DFT results

When Fe on the Mn site (Fe_Mn) in MnS [R-3m] (1/14 substitution) is calculated with DFT-PBE, the substitutional energy is 0.93 eV.
When the TiTaCN(11-20) surface [R3m] (6.1 Å thick film) is calculated with DFT-PBE (remark: doubtful: it includes the strain energy of another functional's geometry), the specific surface energy is 3.05 J/m^2.
When the fcc Rh(001) surface (20.9 Å thick film) is calculated with DFT-PBE (remark: doubtful: it includes the strain energy of another functional's geometry), the specific surface energy is 2.32 J/m^2.
When neutral interstitial In (In_i) in MgIn2Se4 [R-3m] (28-atom supercell, referenced to the pure elements) is calculated with r2SCAN+rVV10 (remark: doubtful: it includes the strain energy of another functional's geometry), the energy of formation is 1.64 eV.
We ran HSE06@PBE on the (111) surface of SrH2 [Fm-3m] (13.5 Å film) and found that its ionization potential (IP) is 4.68 eV.
We ran DFT-PBE on Pt5Au3Ag2 [P1] (remark: doubtful: it includes the strain energy of another functional's geometry) and found that its ΔE_mix vs. C2/m Au4Ag and C2/m Pt4Ag is 36.03 meV per atom.
When the Nb2O5(010) surface [Pmmn] (19.3 Å thick film) is calculated with r2SCAN+rVV10, the calculated electronic band gap is 1.60 eV. Experimentally, bulk Nb2O5 (amorphous) has a band gap of 3.4 eV.
We ran DFT (r2SCAN) on Pt substituting for Co in FeCoNi [I4mm] (1 in 9) and found that its electronic DOS in a window of about ±0.4 eV centered on the Fermi energy is 0.778 states/eV per atom, its spin polarisation in the vicinity of the Fermi level is -66.31 %, its total magnetic moment per cell is 46.83 μ_B and its largest local magnetic moment (spin contribution) is 2.928 μ_B.
We ran DFT (r2SCAN) on a sheet of Bi3SbO4Br4 (remark: doubtful) and found that its ionization potential (IP) is 6.76 eV.
When the cubic InP(110) surface [F-43m] (16.9 Å thick film) is calculated with DFT (r2SCAN), the CBM depth below vacuum is 4.06 eV. Measurements on it find an electron affinity of 4.4 eV ((110) face, derived from the photoelectric threshold).
When the Al5PAs3Sb(11-20) surface [R3m] (6.1 Å thick film) is calculated with hybrid DFT (HSE06), the CBM depth below vacuum is 4.81 eV.
We ran DFT-PBEsol on neutral interstitial O (O_i) in 3R-CuInO2 (28-atom supercell) and found that its total magnetic moment per cell is 2 μ_B and its largest local magnetic moment (spin contribution) is 0.415 μ_B.
We ran PBE+D3(BJ) on the GaAl4Sb5(11-20) surface [R3m] (8.7 Å thick film) and found that its calculated minimum direct energy gap is 1.167 eV. When Al0.8Ga0.2Sb (alloy, F-43m) is measured, the band gap is 1.49 eV (300 K, cast ingot, p-type 8.6e17 to 2.8e18 cm-3, optical).
We ran PET-OMat-S+D3(BJ) (machine-learned potential) on the (11-20) surface of Al2AsSb [R3m] (4.2 Å film) and found that its specific surface energy is 0.68 J/m^2.
We ran DFT (LDA) on a sheet of HfO2 [P-3m1] (3-layer slab) and found that its CBM depth below vacuum is 3.42 eV. When HfO2 (phase not stated) is measured, the electron affinity is 2.7 eV.
When O substituting for N (next to 3 Ge) in Ge3Si3N8 [P-6] (1 in 16) is calculated with DFT-PBE (remark: doubtful), the total magnetic moment per cell is 0.487 μ_B and the largest local magnetic moment (spin contribution) is 0.049 μ_B.
We ran RPBE on a (001) film of Fe (with a thickness of about 7 Å) and found that its net spin moment is 2.73 μB per atom.
We ran PBE0@PBE on F on the O site (F_O) (site 1 of 4) in GeSiO4 [P21] (1/16 substitution) (remark: doubtful) and found that its calculated maximum bandgap in the neighbourhood of the Fermi energy is 2.766 eV.
When Al8PAs7 [Cm] is calculated with DFT-PBE, the hole eff. mass (directional harmonic avg.) is 0.244 m_e.
When neutral antisite Hf on the Ti sublattice (Hf_Ti) in Hf2AlTiC4 [Pmmm] (32-atom supercell) is calculated with DFT-PBE, the electronic DOS in a window of about ±0.4 eV centered on the Fermi energy is 0.290 states/eV per atom.
When a (100) film of BaMgGe (about 12 Å thick, with calcium in place of the outermost magnesium) is calculated with DFT-PBEsol, the work function Φ is 2.57 eV.
We ran DFT (r2SCAN) on a (11-20) film of InAlN2 (film thickness ~8 Å, plane indexed on the ordered lattice) and found that its CBM depth below vacuum is 4.07 eV.
When the NaCl-type ScBi(001) surface (9.0 Å thick film) is calculated with DFT-PBE, the electronic DOS in a window of about ±0.2 eV centered on the Fermi energy is 0.212 states/eV per atom.
We ran r2SCAN+D3(BJ) on a neutral Te-on-S antisite (next to 3 Sn) in TiSnS2Te2 [P3m1] (24-atom cell) (remark: doubtful) and found that its electronic DOS in a window of about ±0.4 eV centered on the Fermi energy is 0.370 states/eV per atom.